Computed values

[r2SCAN+rVV10] NSc2Sn2Ti2 (I4/mmm, #139), (001)-oriented surface, 14.7 Å film: theoretical band gap = 0.00 eV
[DFT-r2SCAN] AgPtTi (P2/m, #10): theoretical band gap = 0.00 eV
[HSE06+D3] IrPS3Se (C2/m, #12): theoretical band gap = 2.46 eV
[HISS] Sc10SbAs7Se2 (Pm): theoretical band gap = 0.00 eV
[vdW-DF3-opt1] Se (Pm-3m, #221), (111)-oriented surface, 12.9 Å film: theoretical band gap = 0.00 eV [measured: bulk Se (hexagonal (grey, metallic), P3121): band gap = 1.79 eV (300 K)]
[DFT-PBEsol] Al5Cu4Ni (P4/mmm, #123), (101)-oriented surface, 8.7 Å film: theoretical band gap = 0.00 eV
[HSEsol+SOC] AgInLaSr (F-43m, #216), (110)-oriented surface, 5.5 Å film: theoretical band gap = 0.00 eV
[r2SCAN+D3(BJ)] HfTe2 (R-3m, #166), nanosheet, 2 layers: theoretical band gap = 0.00 eV
[DFT-HSE06] AcBr2I (Cmcm, #63), (010)-oriented surface, 12.2 Å film: theoretical band gap = 4.00 eV
[DFT-HSE06] Cu4Ge5Si3Sr4 (Cm, #8): theoretical band gap = 0.00 eV
[DFT-r2SCAN] CoLa2O6Rh (R-3, #148), (11-20)-oriented surface, 11.2 Å film: theoretical band gap = 0.17 eV
[DFT-PBEsol] La2Pt8Cu2Al3Ga (Pm): theoretical band gap = 0.00 eV
[rev-vdW-DF2] Ba4CaZn (P4/mmm, #123): theoretical band gap = 0.00 eV
[HSE12s] BrINbSe2 (P-1, #2), nanosheet, 1 layer: theoretical band gap = 1.97 eV
[DFT-PBEsol] N2W (P6_422, #181), (11-20)-oriented surface, 12.6 Å film: theoretical band gap = 0.00 eV
[PBEsol+DMFT] AgMg2Ni (Fm-3m, #225), (110)-oriented surface, 6.7 Å film: theoretical band gap = 0.00 eV
[DFT-PBEsol] CrKO2 (P6_3/mmc, #194) (remark: not the ground state): theoretical band gap = 1.04 eV
[PBEsol+DMFT] AlScTiZr (P4/nmm, #129), (100)-oriented surface, 4.2 Å film: theoretical band gap = 0.00 eV
[DFT-r2SCAN] TiNiSi-type GeMnNi, (010)-oriented surface, 3.6 Å film: theoretical band gap = 0.00 eV
[DFT-HSE06] Au5Ga2Zn2 (C2/m, #12), (100)-oriented surface, 13.8 Å film: theoretical band gap = 0.00 eV
[PBE0@PBE] gamma-NOTa, (001)-oriented surface, 6.4 Å film: theoretical band gap = 3.99 eV [measured: bulk NOTa (C2/m): band gap = 2.03 eV (powder, optical)]
[rev-vdW-DF2] Ge2LaNi2Zr (P-3m1, #164): theoretical band gap = 0.00 eV
[N12-SX] GaPRb (C2/m, #12), (010)-oriented surface, 4.0 Å film: theoretical band gap = 1.07 eV
[DFT-HSE06] HfMoZnZr (P4mm, #99), (110)-oriented surface, 7.1 Å film: theoretical band gap = 0.00 eV